LiSn₂ [P4/mmm], compare: mixture
functional: PBE
volume in PBE: 23.55 Å³ per atom
formation energy in PBE: -0.207 eV per atom

TlTiS₂ [P-3m1]
functional: r²SCAN
formation energy: -1.2 eV per atom

Bi₁₂SnO₂₀ [I23]
functional: r²SCAN
density-of-states mass of the electrons: 1.50 mₑ
electron mass in the lightest direction: 0.72 mₑ
electron mass in the heaviest direction: 0.72 mₑ
electrons' distance to the next band at their edge: 0.00 eV
density-of-states mass of the holes: 2.54 mₑ
hole mass in the lightest direction: 1.35 mₑ

sodium monophosphide (NaP) [P2₁2₁2₁]
functional: r²SCAN
calculated band gap: 1.2 eV

Ra3Mg2Hg [P-3m1]
functional: PBEsol with the coupling to phonons
Sommerfeld coefficient γ: 12.30 mJ/(mol K²)

CaZn(SeCN)₄ [P-1]
functional: HSE06
calculated least direct gap: 4.16 eV

Li₃Pt [P6₃/mmc]
functional: r²SCAN
volume: 14 Å³ per atom

zirconium monogermanide (ZrGe) [Fm-3m]
functional: r2SCAN+rVV10
formation energy: -0.9 eV per atom

Rb₂Sn₂O₃ [R-3m]
functional: AMSET in r2SCAN with spin-orbit coupling
mobility of holes at 300 K by AMSET: 69 cm²/(V s)
peak power factor with holes at 300 K by AMSET: 3.7 μW/(cm K²)
Seebeck coefficient with 10¹⁹ holes per cm³ at 300 K by AMSET: 143 μV/K

Pd₂AlSi [Fm-3m]
functional: PBEsol
density: 8.02 g/cm³
states at Fermi level: 0.32 per eV per atom

thortveitite-type indium disilicate
functional: HSE06
calculated least direct gap: 4.85 eV

Ti₂RuRh [Fm-3m]
functional: anisotropic Eliashberg theory in PBEsol
superconducting temperature by anisotropic Eliashberg theory: 5.7 K

Ba2LaN2Cl [P-3m1]
functional: r2SCAN+rVV10
volume: 24 Å³ per atom

Rb₃(SeO₄)F [P-43m]
functional: r²SCAN
formation energy: -1.8 eV per atom

KGa₂ [Imma]
functional: PBEsol
logarithmic mean energy of the phonons that couple: 9.9 meV
London penetration depth without defects: 75 nm
coherence length without defects: 39 nm
spread of the superconducting gap over the Fermi surface: 18 %
product of λ and the phonons' mean square energy: 150 meV²

Si₄OCl₄ [Amm2]
functional: r2SCAN+D4
binding energy of chains: 95 meV/Å

TlSbO₃ [Fd-3m]
functional: r²SCAN
formation energy: -1.3 eV per atom

CdCl2-type CdBr2 [R-3m]
functional: r²SCAN
electronic permittivity: 3.83

NaOH·H₂O [Cc]
functional: PBE0
net magnetic moment: 0.0 μB per atom

ζ-niobia
functional: r²SCAN
volume: 12 Å³ per atom
experiment: volume 11.91 Å³/atom (diffraction)

Nb₂SnB [P6₃/mmc]
functional: r²SCAN
volume: 16 Å³ per atom

ReCu₃Al₄ [Im-3m]
functional: a learned potential, on a structure that the potential relaxed and DFT didn't
volume by a learned potential, on a structure that it relaxed and DFT didn't: 13.26 Å³ per atom
formation energy by a learned potential, on a structure that it relaxed and DFT didn't: -0.200 eV per atom
energy above rivals by a learned potential, on a structure that it relaxed and DFT didn't: 70 meV per atom

bismuth iodide (BiI₃) [Imm2]
functional: r2SCAN+rVV10
density: 5.69 g/cm³
cohesive energy: 2.18 eV/atom
experiment: BiI3 (R-3): cohesive energy 1.62 eV per atom (heats of formation); BiI3 (hexagonal, R-3): density 5.778 g/cm³ (288 K)

lead diiodide (PbI₂) [Pn-3m]
functional: a fit to the RPA's screening (on r2SCAN's bands)
inverse range of the screening: 0.95 Å⁻¹

Ca₃Rh₄Ge₄ [I-43m]
functional: PBEsol
resistivity at 300 K of a square wire 8 nm wide: 91.9 μΩ cm

CuPtAsS₂ [Cmc2₁]
functional: r2SCAN+rVV10
plasmonic quality −ε1/ε2 at 633 nm: 0.00
reflectance at 633 nm: 44 %

ThBe₂H₂ [P-3m1]
functional: PBEsol
phonon-limited resistivity at 300 K along the best direction: 9.30 μΩ cm
ratio of the highest to the lowest resistivity by direction: 2.71
phonon-limited resistivity at 77 K by Ziman's formula: 1.30 μΩ cm
rise of the phonon-limited resistivity with temperature at 300 K: 0.50 % per K
Drude lifetime of the electrons at 300 K: 55.1 fs
plasma energy in PBEsol: 2.35 eV

YRuAsO [P4/nmm], wavelength: 633, thickness: 10
functional: r2SCAN, for the best-conducting or the mean polarisation
energy of the lowest plasmon for the best-conducting or the mean polarisation: 16.67 eV

tantalum oxide dichloride (TaOCl₂) [C2/m]
functional: r2SCAN+rVV10
density: 5.59 g/cm³
energy above competing phases: -10 meV/atom
cohesive energy: 5.61 eV/atom

Th₂Zn₁₇ [R-3m]
functional: r²SCAN
formation energy: -0.3 eV per atom

DyRhBi [Pnma]
functional: PBEsol
mean linear thermal expansion at 300 K in the full quasi-harmonic approximation by PBEsol: 12.8 10⁻⁶/K
share of the other modes' expansion at 300 K that stiffening modes cancel, by PBEsol: 0.0 %

CaPdTe [F-43m]
functional: r2SCAN+rVV10
formation energy: -1.2 eV per atom